Computed values

| Compound | Symmetry | expt. | Method | Result |
|---|---|---|---|---|
| ZrAgSn | No. 62 | - | r2SCAN meta-GGA | minimum Ag–Sn interatomic distance 2.71 angstrom; minimum Zr–Sn interatomic distance 3.04 angstrom |
| Tl3AsS3 | R3m | - | r²SCAN+rVV10 shifted to the HSE06 gap | refractive index n (λ → ∞) 2.99; electronic dielectric constant 8.95; refractive index at 589 nm 3.40; double refraction at long wavelengths 0.175; birefringence at a wavelength of 589 nm 0.091; energy at which direct absorption first reaches 1 per micrometre 1.65 eV |
| NaLiSi₂O₅·2H₂O | No. 15 | - | r2SCAN meta-GGA | second-order elastic constant C44 42.5 GPa; second-order elastic constant C55 40.1 GPa; second-order elastic constant C66 47.1 GPa; second-order elastic constant C15 3.6 GPa; second-order elastic constant C25 -10.3 GPa; second-order elastic constant C35 -7.4 GPa |
| Sr₅CaSe₆ | No. 12 | - | r²SCAN+rVV10 | minimum Ca–Se interatomic distance 3.03 angstrom; minimum Sr–Se interatomic distance 3.09 angstrom |
| IrPd₃B₂ | No. 6 | - | r2SCAN meta-GGA | interband imaginary permittivity ε″ at 3 eV 11; interband imaginary permittivity ε″ at 5 eV 9.8 |
| Sr₆Al₂Bi | No. 71 | - | r2SCAN meta-GGA | Sr 4d projected DOS at the Fermi level (states/eV per Sr atom) 0.39; Al 3p projected DOS at the Fermi level (states/eV per Al atom) 0.64; Bi 6s projected DOS at the Fermi level (states/eV per Bi atom) 0.015; Bi 6p projected DOS at the Fermi level (states/eV per Bi atom) 0.14 |
| Tutton salt Tl₂Cu(SO₄)₂·6H₂O | - | volume = 11.10 Å³/atom (diffraction) | r2SCAN meta-GGA | volume 10.9 Å3/atom |
| Mg₂Zr₂GaAl | No. 187 | - | r2SCAN meta-GGA | C_abs/V of a small sphere in water (400–700 nm) 13 μm²/μm³; C_abs/V of a small sphere in water (700–1350 nm) 4.9 μm²/μm³ |
| TiRu4Si3 | Pmmm | - | r2SCAN meta-GGA | ⟨V_Bader⟩(Ti) 8.4 Å3; ⟨V_Bader⟩(Ru) 15.8 Å3; ⟨V_Bader⟩(Si) 10.3 Å3 |
| Sr₃Ga₂Al₄ | No. 12 | - | r2SCAN meta-GGA | second-order elastic constant C44 41.2 GPa; second-order elastic constant C55 22.2 GPa; second-order elastic constant C66 42.9 GPa; second-order elastic constant C15 3.2 GPa; second-order elastic constant C25 -4.3 GPa; second-order elastic constant C35 -12.0 GPa |
| CaZrBi | No. 129 | - | r²SCAN+rVV10 | second-order elastic constant C11 102 GPa; second-order elastic constant C12 57.6 GPa; second-order elastic constant C13 29.1 GPa; second-order elastic constant C33 112 GPa; second-order elastic constant C44 33.1 GPa; second-order elastic constant C66 53.5 GPa |
| YSbS | No. 139 | - | r2SCAN meta-GGA | interband imaginary permittivity ε″ at 0.5 eV 1.6; interband imaginary permittivity ε″ at 0.75 eV 1.4; interband imaginary permittivity ε″ at 1 eV 2.3; interband imaginary permittivity ε″ at 1.25 eV 11; interband imaginary permittivity ε″ at 1.5 eV 9.0; interband imaginary permittivity ε″ at 2 eV 5.2 |
| Sr₃InGe₃ | No. 12 | - | r2SCAN meta-GGA | ⟨V_Bader⟩(Sr) 21.5 Å3; ⟨V_Bader⟩(In) 27.7 Å3; ⟨V_Bader⟩(Ge) 35.1 Å3 |
| K₃IrO₄ | No. 139 | - | r2SCAN meta-GGA | VB effective density of states at room temperature 5.3e+20 per cm³; E(VB) − E(VB−1) in the spin channel of the valence-band maximum 0.00 eV; magnitude of the VBM offset between spin channels 0.87 eV |
| CuSe₂Br | No. 14 | - | HSE06 hybrid DFT | theoretical E_gap 1.63 eV |
| TiO(SO₄) | No. 62 | - | r2SCAN meta-GGA | electron effective mass along [010] 0.44 m0; effective mass of electrons along the crystallographic c axis 33 m0; m_e* along a 50 m0 |
| TiPdPb | No. 216 | - | HSE06 hybrid DFT | theoretical E_gap 0.59 eV |
| Co₂Ga₂Sn | No. 164 | - | r2SCAN meta-GGA | free-carrier plasma frequency 3.34 eV; v_F,rms 3.46 ×10⁵ m/s; product of electrical resistivity ρ and carrier mean free path λ 16.3 ×10⁻¹⁶ Ω m²; minimum plasma frequency 3.29 eV; max. plasma freq. 3.37 eV; product of resistivity and electron mean free path along the most favourable axis 16.0 ×10⁻¹⁶ Ω m² |
| thermessaite (K₂Al(SO₄)F₃) | - | - | r2SCAN meta-GGA | K_0 37 GPa |
| LaMo₂SbO₉ | No. 15 | - | r²SCAN with spin–orbit coupling | VB spin splitting 0.00 meV; k-linear spin-splitting coefficient of the valence band 0.00 eV Å; CB spin splitting 0.00 meV; SOC-induced spin-splitting parameter α (conduction band) 0.00 eV Å |
| Hf₂NbB₆ | No. 191 | - | r2SCAN meta-GGA | reflectivity at 450 nm 47 %; reflectivity at 550 nm 47 %; reflectivity at 633 nm 46 %; reflectivity at 650 nm 47 % |
| LaZn₉Al₂ | No. 141 | - | r2SCAN meta-GGA | density of states at the Fermi energy 0.21 per eV per atom |
| SrCl₂F₂ | No. 12 | - | r2SCAN meta-GGA | electron effective mass m* 2.50 m0 |
| Na₂Mg₂(C₂O₄)₃·2H₂O | No. 14 | - | r²SCAN+rVV10 | modulus of elasticity in shear 16.0 GPa; modulus of elasticity 41.4 GPa; Poisson's ratio (μ) 0.30; crystallographic density D_x 2.16 g/cc; B 26.4 GPa; elastic anisotropy (universal index) 2.3 |